SnO2 in Fd-3m by SevenNet-l3i5 (machine-learned potential) → V/N 29.8 Å3/atom [measured: SnO2 (P42/mnm): volume 11.92 Å³/atom (diffraction)]
CO8Sn3 in Cmmm, no. 65 by SevenNet-l3i5 (machine-learned potential) → V/N 11.5 Å3/atom
CdPb3SeTe3 in Pmmm, no. 47 by DFT (LDA) → V/N 29.4 Å3/atom
AlAgTe2 in P-421m by PET-OMat-S (machine-learned potential) → V/N 26.2 Å3/atom [measured: AlAgTe2 (I-42d): volume 29.31 Å³/atom (diffraction)]
GePb2Si in C2/m, no. 12 by LAK → V/N 33.1 Å3/atom
GeO8Si3 in C2/m, no. 12, -3% isotropic strain within the (100) plane by DFT-PBE → V/N 8.2 Å3/atom
Lu2O9Sc3Y in P3m1, no. 156, -1.5% isotropic strain within the (0001) plane by MS2 (remark: doubtful: the cell isn't fully relaxed) → V/N 11.8 Å3/atom
CrN2Nb in P4/mmm, no. 123 by MACE-MPA-0 (machine-learned potential) → V/N 10.0 Å3/atom
Ag in Fm-3m by DFT-PBE → V/N 17.8 Å3/atom [measured: volume 16.87 Å³/atom (diffraction)]
FeNi6Pt in P4/mmm, no. 123, +4.5% isotropic strain within the (001) plane by DFT-PBEsol → V/N 11.4 Å3/atom
zinc germanium nitride (ZnGeN2) in P3m1, no. 156 by TPSS → V/N 11.8 Å3/atom [measured: ZnGeN2 (Pna21): volume 11.40 Å³/atom (diffraction)]
Cu3Au-type Cu3Pd, +1% isotropic strain within the (001) plane by DFT (LDA) → V/N 11.9 Å3/atom [measured: unstrained Cu3Pd (Pm-3m): volume 12.56 Å³/atom (diffraction)]
indium(III) phosphate (InPO4) in Pnma, no. 62 by DFT-r2SCAN → V/N 12.4 Å3/atom [measured: InPO4 (Cmcm): volume 11.75 Å³/atom (diffraction)]
HfSi4CGe4 in R3m, at 7.5 GPa by AM05 → V/N 17.2 Å3/atom
Ge2N2O in Cmc21 by DFT (LDA) → V/N 13.6 Å3/atom [measured: volume 13.68 Å³/atom (diffraction)]
Hf4S5Te3 in Cm by DFT-PBEsol → V/N 24.9 Å3/atom